Simulation summary

Compound; Symmetry; System; Functional; Remark; Result; measured
monoclinic TaW3Ag; Cm, #8; at 5 GPa; r2SCAN; -; volume per atom 16.2 Å³/atom; -
cubic perovskite CaMoO3; Pm-3m, #221; at 3 GPa; PBEsol; without LO-TO splitting; top zone-centre optical mode 735 cm⁻¹; -
rhombohedral ordered Ge0.25Si0.75; R3m, #160; -0.75% biaxial strain in the (0001) plane; LDA; -; volume per atom 19.8 Å³/atom; -
orthorhombic Zr3GeO8; Pmm2, #25; -; rSCAN; doubtful; hole conductivity effective mass (directional harmonic mean) 2.144 m_e; -
cubic VMn3N; Pm-3m, #221; -; SevenNet-l3i5 (machine-learned potential); without LO-TO splitting; top zone-centre optical mode 650 cm⁻¹; -
beta-pyrochlore RbOs2O6; -; +3% biaxial strain in the (001) plane, other dimensions held; WC; -; electronic density of states near the Fermi level (within about 0.4 eV) 0.639 states/eV per atom; -
LuCuO2; R-3m; at 1.5 GPa; r2SCAN; -; "unit cell dimension a 3.419 Å; cell parameter along the c axis 17.12 Å; volumetric mass density 7.778 g/cm³; mean nearest-neighbor separation 1.921 Å; ⟨dNN⟩ (Lu site, 6-fold coordination) 2.229 Å"; -
hexagonal LaGa2; P6/mmm, #191; -; rev-vdW-DF2; -; "electronic density of states near the Fermi level (within about 0.2 eV) 0.512 states/eV per atom; mean magnitude of the group velocity on the Fermi surface 5.158 10⁵ m/s"; -
rhombohedral HfZrNO; R3m, #160; -; LDA; -; "electronic density of states near the Fermi level (within about 0.2 eV) 0.371 states/eV per atom; mean magnitude of the group velocity on the Fermi surface 7.059 10⁵ m/s"; -
h-MgO; -; +2.25% uniaxial strain along [0001]; rigid-ion Morse (force field); -; volume per atom 11.4 Å³/atom; unstrained MgO (Fm-3m): volume 9.34 Å³/atom (diffraction)
hexagonal VB2; -; -3% biaxial strain in the (0001) plane; BLYP; -; lowest zone-centre optic mode frequency (negative when imaginary) 445.4 cm⁻¹; -
WMoSe4; P-6m2; +1.5% biaxial strain in the (0001) plane; PBE0; -; computed smallest valence-to-conduction band gap at the same k-point 2.396 eV; unstrained WMoSe4 (alloy, P63/mmc): smallest direct gap 1.56 eV (optical absorption at room temperature)
Ti3C2Si; P63/mmc; +0.8% biaxial strain in the (0001) plane; CHGNet 0.3.0 (machine-learned potential); -; "energy relative to the unstrained structure 1.274 meV per atom; average in-plane normal stress (+ tensile, − compressive) 2.170 GPa"; -
tetragonal TiGe2; I4/mmm, #139; -; PBE; -; volume per atom 16.4 Å³/atom; TiGe2 (Fddd): volume 15.97 Å³/atom (diffraction)
monoclinic MoCrO5S; Pm, #6; -1.5% biaxial strain in the (001) plane; PBE+D3(BJ); -; "maximum distance from S to its first-shell neighbors 1.998 Å; strain perpendicular to the (001) plane 1.184 %"; -
trigonal BaSb2O6; P-31m, #162; -; revTPSS; -; volume per atom 16.0 Å³/atom; volume 15.59 Å³/atom (294 K, diffraction)
cubic K2SeBr6; Fm-3m, #225; -; PBE; -; computed smallest valence-to-conduction band gap at the same k-point 1.983 eV; -
hexagonal ordered W0.5Mo0.5S2; P-6m2, #187; +3% biaxial strain in the (0001) plane; PBE+D3(BJ); -; me* 0.60 m_e; -
In; Fm-3m; -; TPSS; -; volume per atom 26.0 Å³/atom; In (I4/mmm): volume 26.02 Å³/atom (diffraction)
orthorhombic ordered NiGe0.5Si0.5; Pmm2, #25; -; PBE+D2; -; computed band gap 0.00 eV; -
tetragonal Fe5CoPtMn; P4/mmm, #123; -; PBEsol; doubtful; computed band gap 0.00 eV; -
Ti2Fe4SnC; P4/mmm; at 5 GPa; SevenNet-l3i5 (machine-learned potential); "doubtful: it relaxed to a cell whose proportions differ from the given one's by over 8%; without LO-TO splitting"; top zone-centre optical mode 308 cm⁻¹; -
Cd3Se3O10; P21; -; PBEsol; -; volume per atom 14.3 Å³/atom; volume 14.24 Å³/atom (293 K, diffraction)
In2AlGaO6; R3; +2.4% biaxial strain in the (0001) plane; PBEsol; -; "unit cell dimension a 5.357 Å; cell parameter along the c axis 13.47 Å; volumetric mass density 6.281 g/cm³; mean nearest-neighbor separation 1.999 Å; shortest Ga–neighbor distance in the first coordination shell 1.999 Å; maximum distance from Ga to its first-shell neighbors 2.103 Å"; -
beta-Co; -; -; PBE; -; "electronic density of states near the Fermi level (within about 0.2 eV) 1.126 states/eV per atom; mean magnitude of the group velocity on the Fermi surface 3.798 10⁵ m/s; spin polarisation in the vicinity of the Fermi level -73.50 %; maximum site-projected spin moment 1.669 μB"; Co (cubic close-packed (fcc), nanocrystalline, Fm-3m): ordered moment 1.8 μB (film, 21.6 nm, for Co, 300 K, SQUID magnetometry)
trigonal W2MoReS8; P3m1, #156; +1.5% shear strain between [1-100] and [0001]; r2SCAN+D3(BJ); -; "electronic density of states near the Fermi level (within about 0.4 eV) 0.277 states/eV per atom; energy relative to the unstrained structure 0.225 meV per atom; shear stress 0.268 GPa"; -
SnGe3; P3m1; -; LDA; -; volume per atom 25.4 Å³/atom; -
orthorhombic Mg2ZrO4; Imma, #74; +1% uniaxial strain along [010]; rigid-ion Morse (force field); -; volume per atom 12.1 Å³/atom; -
Ag2CuSn; Pmn21; at 10 GPa; SCAN; -; electronic density of states near the Fermi level (within about 0.2 eV) 0.224 states/eV per atom; -
tetragonal ordered Cd0.5Zn0.5Se; P-4m2, #115; -; r2SCAN; -; computed smallest valence-to-conduction band gap at the same k-point 1.302 eV; Cd0.5Zn0.5Se (alloy, F-43m): band gap 2.1 eV (experimental value quoted from Adachi's 2009 compilation)
rhombohedral ordered CdS0.6Se0.4; R3m, #160; -1% biaxial strain in the (11-20) plane; PBEsol; -; strain perpendicular to the (11-20) plane 1.149 %; -
rutile HfO2; -; +3% uniaxial strain along [110], other dimensions held; PBEsol; -; me* 0.72 m_e; -